First-principles data

Task: estimate the r2SCAN0 result for Bi6O8S in R-3, rhombohedral.
Answer: calculated min. direct gap 3.894 eV

Q: What does MACE-MPA-0 (machine-learned potential) give for FePdRh in P4/nmm, tetragonal?
A: The Voigt–Reuss–Hill shear modulus is 74.92 GPa, the Hill Young's modulus EH is 197.2 GPa, the C11 is 302.5 GPa, the C12 is 67.35 GPa, the C13 is 152.8 GPa and the C33 is 268.6 GPa.

Q: What does r2SCAN give for ordered Zr0.5Ti0.5TaN2 in Pmm2, orthorhombic ((001)-plane biaxial strain: +2%)?
A: The mean atomic volume is 11.0 Å^3/atom.

Task: estimate the r2SCAN result for GaPtSc2 in P4/mmm, tetragonal (remark: doubtful: differences from other cells or methods may come from unequal k-meshes, smearings or other settings).
Answer: bulk modulus 110 GPa

Q: What does EAM (force field) give for ordered TiMo0.5W0.5Ag3Al3 in Fmmm, orthorhombic (-2.4% uniaxial deformation along [010])?
A: The mean atomic volume is 17.2 Å^3/atom.

Task: estimate the PBEsol result for Ag4AlCu3 in I4/mmm, tetragonal (+3.6% uniaxial deformation along [001]).
Answer: mean atomic volume 14.5 Å^3/atom

Task: estimate the PET-OMAD-S (machine-learned potential) result for Co7V3 in C2/m, monoclinic ((100)-plane biaxial strain: -0.5%).
Answer: strain-induced change in total energy 0.799 meV per atom and half-trace of the in-plane stress tensor (compression negative) -2.401 GPa

Q: What does rigid-ion Morse (force field) give for ordered Sr0.8Ca0.2O in I4/m, tetragonal?
A: The mean atomic volume is 16.3 Å^3/atom.

Task: estimate the r2SCAN result for As6LaY5 in C2/m, monoclinic (+2% (010) biaxial strain, out-of-plane dimension fixed).
Answer: DOS within ~0.4 eV of EF 0.079 states/eV per atom, strain-induced change in total energy 11.59 meV per atom and half-trace of the in-plane stress tensor (compression negative) 3.537 GPa

Task: estimate the rVV10 result for C2H4Bi4 in Cc, monoclinic.
Answer: mh* (harmonic average over directions) 0.888 m0

Q: What does PBEsol give for NbPb6V2 in C222, orthorhombic?
A: The net magnetization is 0.34 Bohr magnetons per atom.

Q: What does LDA+SOC give for VCo4Al3 in P4/mmm?
A: The net magnetization is 0.14 Bohr magnetons per atom.

Task: estimate the TASK result for CaMgS2 in Pmmn, orthorhombic.
Answer: calculated energy gap 3.43 eV

Task: estimate the rev-vdW-DF2 result for Mo2Se5Te3VW in Pm, monoclinic (pressurized to 3 GPa) (remark: doubtful: the average over energy may be far from the value at the Fermi level itself, and can even change the other way).
Answer: DOS within ~0.4 eV of EF 0.416 states/eV per atom

Task: estimate the r2SCAN result for Cu3MoNi3Ru in Aem2, orthorhombic.
Answer: volumetric mass density 9.770 g/cm3, mean nearest-neighbour (NN) spacing 2.494 Å, a-axis lattice constant 8.230 Å, unit-cell edge length b 5.108 Å and c-axis lattice parameter 9.116 Å

Task: estimate the rMS-RPBEl result for CdIn2O6Si in R3, rhombohedral (+3% uniaxial deformation along [0001]).
Answer: calculated min. direct gap 1.525 eV

Task: estimate the PBEsol result for Al5AuMoNb in Pmm2, orthorhombic.
Answer: mean atomic volume 15.4 Å^3/atom

Task: estimate the r2SCAN result for Au5InPd6 in P2/m, monoclinic (with the lattice vectors of Pd6Au5Ag).
Answer: bulk modulus 175 GPa

Q: What does PBEsol give for LaCoO3 in Imma?
A: The mean atomic volume is 10.8 Å^3/atom.
Experiment gives LaCoO3 (Pm-3m) a volume of 11.15 Å³/atom (diffraction).

Task: estimate the r2SCAN result for ordered MgGe0.5Si0.5N2 in I-42m, tetragonal.
Answer: electron effective mass 0.30 m0

Task: estimate the rev-vdW-DF2 result for SSe3SnTi in Cm, monoclinic.
Answer: heat of formation -0.74 eV atom⁻¹

Task: estimate the HSEsol result for CuFeGe in Cmcm, orthorhombic.
Answer: calculated energy gap 0.00 eV

Q: What does vdW-DF-C09 give for AlCuIr2 in P4/mmm, tetragonal?
A: The heat of formation is -0.40 eV atom⁻¹.

Task: estimate the r2SCAN result for ordered Al0.5Ga0.5B2 in Immm, orthorhombic.
Answer: 589 nm reflectivity 76.07 %, n(589 nm) 1.659, Im(ñ) at 589 nm 4.546, n(193 nm) 3.034 and Im(ñ) at 193 nm 2.436

Q: What does MS1 give for CuPd in Pmmn, orthorhombic?
A: The calculated energy gap is 0.00 eV.
As measured, CuPd (Pm-3m) has a band gap of 0 eV (metallic, no gap).

Q: What does LAK give for AlBN2 in P3m1?
A: The mean atomic volume is 8.3 Å^3/atom.

Q: What does r2SCAN give for Al6CuNi2Pt3 in Cmmm, orthorhombic ((001)-plane biaxial strain: -1.5%)?
A: The longest center-to-vertex distance in the Ni coordination polyhedron is 3.263 Å and the ε⊥ (normal to the (001) plane) is 2.791 %.

Q: What does evGW0@r2SCAN give for BrI2 in C2, monoclinic (+1% uniaxial deformation along [100]) (remark: doubtful: the step to a band edge, which was taken from another method's bands, may not hold here)?
A: The calculated min. direct gap is 3.071 eV.

Q: What does r2SCAN give for Sr4Mg4SnGe3 in Pm?
A: The calculated energy gap is 0.22 eV.

Task: estimate the LDA (VWN) result for zincblende beryllium sulfide ((001)-plane biaxial strain: -2%).
Answer: mh* (harmonic average over directions) 0.451 m0

Task: estimate the HSE06 result for Ir3Mn in I4/mmm, tetragonal (up-up-down spin configuration).
Answer: calculated energy gap 0.00 eV

Task: estimate the vdW-DF result for Sr2AuO2I in R-3m.
Answer: Voigt–Reuss–Hill shear modulus 17.52 GPa, Hill Young's modulus EH 46.34 GPa, C11 74.02 GPa, C12 35.06 GPa and C13 24.60 GPa